DFT results

Compound, Space group, Case, Theory, Result, observed
HfPt2Se3Te3, Cm, -, HSE, calculated minimum vertical band gap 0.839 eV, -
Sn3SiS4Se4, P2/m, +1.5% biaxial strain in the (100) plane, PBE0, calculated minimum vertical band gap 2.307 eV, -
In2 Mg3 N8 P2 Zn1, "P1, No. 1", -, r²SCAN, calculated minimum vertical band gap 2.216 eV, -
Cd2Hg2Se3Te, P3m1, -, HSE, calculated minimum vertical band gap 0.202 eV, -
In1 Mg2 N4 Sb1, "Pmn2₁, No. 31", -, HSE, calculated minimum vertical band gap 2.291 eV, -
6H-SiC, P63mc, +2.25% shear strain between [1-100] and [11-20], HLE17, calculated minimum vertical band gap 3.930 eV, "unstrained SiC (3C, F-43m): smallest direct gap = 6.0 eV (298 K)"
Ba2 O6 Pb1 U1, "Fm3̄m, No. 225", -, HSE, calculated minimum vertical band gap 2.527 eV, -
C₆H₁₀Br₂N₂Pt, "P2₁/c, No. 14", -, PBE0, calculated minimum vertical band gap 4.743 eV, -
beta-NaFeO2-type MgSiN₂, -, -, HSE, calculated minimum vertical band gap 6.043 eV; median of the optical transition energies 10.96 eV, "MgSiN2 (Pna21): smallest direct gap = 6.35 eV (film, optical transmittance)"
Mo1 S2, "P6̄m2, No. 187", "biaxial ε_∥ = +3%, (0001) plane", rVV10, calculated minimum vertical band gap 1.450 eV, -
CrO2Cl2, P21, at 1 GPa, HSE06+D3, calculated minimum vertical band gap 3.567 eV, -
Au1 O1 Te1 Y1, "Cmme, No. 67", -, HSE, calculated minimum vertical band gap 1.287 eV, -
C3 I1 N1, "P2₁/m, No. 11", under an applied pressure of 3 GPa, HSE06+D3, calculated minimum vertical band gap 3.893 eV, -
S2 Sn1 Zn1, "P6₃mc, No. 186", -, MVS, calculated minimum vertical band gap 1.782 eV, -
β-cristobalite SiO₂, "I4̄2d, No. 122", "+2.25% shear, axes [100] and [001]", HSE, calculated minimum vertical band gap 7.575 eV; energy difference ΔE with respect to the unstrained lattice 0.672 meV per atom; σ_shear 0.648 GPa, "unstrained SiO2 (P42/mnm): optical gap = 8.75 eV (single crystal, 290 K, optical absorption threshold)"
C6H14N2O10, P-1, -, optB86b-vdW, calculated minimum vertical band gap 2.552 eV, -